Calculated properties

According to MACE-MPA-0 (machine-learned potential), monoclinic Ni₃Pd [C2/m] has a frequency of the lowest Γ-point optical mode (negative values denote imaginary frequencies) of 117.8 cm-1.
According to r2SCAN, orthorhombic ordered HgSe₀.₅Te₀.₅ [Pmmm] (remark: doubtful) has a formation energy of -0.1 eV per atom.
According to RPBE, monoclinic Ru₅GeSi₂ [P2/m] (remark: doubtful: it includes the strain energy of another functional's geometry) has a formation energy of -0.3 eV per atom.
At the r2SCAN level, Cr3Si-type Nb₃Sb (-1% biaxial strain in the (111) plane) shows a calculated bandgap energy of 0.0 eV. Experiment gives unstrained Nb3Sb (Pm-3n) a band gap of 0 eV (a metal, no gap).
According to r2SCAN, rock salt LiCl (+2% biaxial strain in the (001) plane, other dimensions held) has a calculated direct gap Eg,dir of 7.212 eV. Measurements on unstrained LiCl (rock salt, Fm-3m) find a band gap of 9.4 eV (mostly low-temperature values).
At the MACE-MPA-0 (machine-learned potential) level, MgZrN2 [R-3m] shows a formation energy of -1.4 eV per atom.
At the HSE06@PBE level, tetragonal ordered CsTlBr₀.₅Cl₂.₅ [I4mm] (-1.2% uniaxial strain along [100]) shows a calculated direct gap Eg,dir of 1.981 eV.
At the rev-vdW-DF2 level, 2H-WTe2 [P63/mmc] shows a unit cell dimension a of 3.549 Å, a c lattice constant of 14.12 Å, a calculated density of 9.466 g/cm³, a mean nearest-neighbour distance of 2.743 Å, a minimum first-shell distance around W of 2.743 Å and a longest W–X distance (X = first-shell neighbor) of 2.743 Å. Experimentally, WTe2 (orthorhombic, Pmn21) has a density of 9.43 g/cm³ (298 K).
At the PBE level, Ti4Pt3CoSi8 [Pm] shows a mean atomic volume of 15 Å³ per atom.
According to BLYP+D3, orthorhombic CuNa₂P [Cmcm] has a calculated bandgap energy of 0.7 eV.
At the r2SCAN level, monoclinic CrAgSrF₇ [C2] shows a net magnetic moment μ of 0.3 μ_B/atom.
According to PBEsol, orthorhombic BiLiPCl [Pmn2₁] has a frequency of the lowest Γ-point optical mode (negative values denote imaginary frequencies) of 46.60 cm-1.
At the rigid-ion Morse (force field) level, monoclinic AlScO₃ [C2/m] (-1.5% biaxial strain in the (001) plane) shows a mean atomic volume of 10 Å³ per atom. In experiments on unstrained AlScO3 (Pnma), the volume is 9.30 Å³/atom (293 K, diffraction).
At the EAM (force field) level, B2 NiAl [Pm-3m] (-2.4% uniaxial strain along [001], other dimensions held) shows a frequency of the lowest Γ-point optical mode (negative values denote imaginary frequencies) of 335.6 cm-1.
At the PBEsol level, orthorhombic Ge₅Si [Imm2] shows a unit cell dimension a of 3.996 Å, a b-axis lattice constant of 11.97 Å, a c lattice constant of 5.631 Å, a calculated density of 4.825 g/cm³, a mean nearest-neighbour distance of 2.425 Å and a minimum first-shell distance around Ge of 2.406 Å.
According to PET-OMAD-S (machine-learned potential), tetragonal WAs [I4₁md] (on the lattice of TaAs) has a C44 of 65.01 GPa.
According to r2SCAN, a 2D sheet of Sb₂Te₃ (-2% biaxial strain in its plane) has a strain energy of 6.920 meV per atom and an average in-plane stress σ2D (+ tensile, − compressive) of -1.812 N/m.
According to MACE-MPA-0 (machine-learned potential), trigonal GaBN₂ [P3m1] has a formation energy of -0.5 eV per atom.
At the EAM (force field) level, trigonal AlCu₂Ag [P3m1] (remark: without LO-TO splitting) shows a highest Γ-point phonon frequency of 254 cm-1.
At the PBE level, orthorhombic KGe₃P₃ [Pmc2₁] (-1.2% biaxial strain in the (001) plane) shows a calculated direct gap Eg,dir of 1.568 eV.
According to MACE-MPA-0 (machine-learned potential), B1 LaTe has an isotropic shear modulus μ (Hill approximation) of 23.75 GPa, a Young's modulus (Voigt–Reuss–Hill average) of 62.30 GPa, a C11 of 139.7 GPa, a C12 of 12.83 GPa, a C44 of 10.53 GPa and a Poisson's ratio (Hill) of 0.312.
According to r2SCAN+rVV10, orthorhombic SbB₅P₆ [Amm2] has a formation energy of 0.4 eV per atom.
At the LDA level, monoclinic ordered SnCd₀.₅Zn₀.₅O₂ [Pm] (remark: doubtful: it includes the strain energy of another functional's geometry) shows a formation energy of -1.2 eV per atom.
According to GW (G₀W₀@PBE), AlSb (+1% biaxial strain in the (001) plane) has a calculated direct gap Eg,dir of 2.004 eV. Measurements on unstrained AlSb (F-43m) find a smallest direct gap of 2.3 eV (300 K).
According to PBE+D3(BJ), trigonal ordered PtSSe₀.₇₅Te₀.₂₅ [P3m1] has a mean atomic volume of 19 Å³ per atom.
At the LAK level, fluorite-type CoSi2 [Fm-3m] shows a frequency of the lowest Γ-point optical mode (negative values denote imaginary frequencies) of 329.0 cm-1.
At the LDA level, trigonal ordered MgSe₀.₂₅Te₀.₇₅ [P3m1] shows a frequency of the lowest Γ-point optical mode (negative values denote imaginary frequencies) of 29.63 cm-1 and a one-third of the trace of the high-frequency dielectric tensor of 5.477.
According to r2SCAN, tetragonal ordered TiTa₀.₅Nb₀.₅Ru₂ [P4/mmm] has a formation energy of -0.6 eV per atom.
At the PBEsol level, rhombohedral MnCoO₃ [R3̄] (-1.5% uniaxial strain along [0001]) shows a unit cell dimension a of 4.836 Å, a c lattice constant of 13.45 Å, a calculated density of 5.921 g/cm³, a mean nearest-neighbour distance of 1.871 Å, a minimum first-shell distance around O of 1.858 Å and a longest O–X distance (X = first-shell neighbor) of 2.105 Å. Measurements on unstrained MnCoO3 (ilmenite, R-3) find a = 4.933, c = 13.71 Å (298 K).
At the PBE level, Ge3Bi2Se3Te3 [C2/m] shows a calculated bandgap energy of 0.0 eV.
At the r2SCAN level, WZ AlAs shows a calculated bandgap energy of 2.1 eV. Experimentally, AlAs (phase not stated) has a band gap of 2.2 eV (at 0 or 4 K).
According to WC, TiTaC2 [R-3m] has a mean atomic volume of 11 Å³ per atom.